Computed values

triclinic PbBiAsS5 [#2] / SevenNet-0 (machine-learned potential) / Hill-averaged shear modulus GH 8.00 GPa / isotropic Young's modulus in the Voigt–Reuss–Hill (VRH) scheme 20.03 GPa / νH 0.252 / polycrystalline longitudinal elastic wave velocity vl 2.200 km/s / polycrystalline shear wave velocity 1.266 km/s / Debye temperature ΘD from the average sound velocity 139.4 K
hexagonal CrMoRu6 [#187], +3% uniaxial strain along [11-20] / HSE06 hybrid DFT / E_strained − E_unstrained 13.11 meV atom⁻¹ / σ_uniaxial (tensile > 0) 10.86 GPa
trigonal KNiGaF6 [#149] / BEEF-vdW / mean atomic volume 15.8 Å^3/atom
monoclinic GaSbSe [#8], at 1 GPa / GLLB-SC / calculated lowest direct band-gap energy E_dir 2.164 eV
InAl2As3 [Imm2] / DFT-LDA / Hill-averaged shear modulus GH 37.38 GPa / isotropic Young's modulus in the Voigt–Reuss–Hill (VRH) scheme 95.03 GPa / νH 0.271 / Vickers hardness HV from an empirical formula 5.645 GPa / polycrystalline longitudinal elastic wave velocity vl 5.111 km/s
PbMg2As2O8 [R-3] / WC / calculated energy gap 3.55 eV
monoclinic Ta3CoBi [#11] / SG4 / calculated energy gap 0.00 eV
trigonal CsTlZn2P2 [#164] / DFT-LDA / bulk modulus B 49 GPa
tetragonal Fe2PtAl3 [#123] / DFT (PBEsol) (remark: without LO-TO splitting) / highest-frequency Γ mode without LO–TO splitting 377 cm^-1
orthorhombic MnZn3Te2Se2 [#35] / vdW-DF-cx (remark: not the ground state; doubtful: it includes the strain energy of another functional's geometry) / E_form -0.36 eV atom⁻¹
cubic Ba2BiTaO6 [#225] / rev-vdW-DF2 / calculated lowest direct band-gap energy E_dir 2.725 eV [experiment: Ba2BiTaO6 (R-3): band gap 3.2 eV (film, 40 nm, optical absorption)]
tetragonal Pt2NiSn [#123] / DFT-LDA (remark: without LO-TO splitting) / highest-frequency Γ mode without LO–TO splitting 211 cm^-1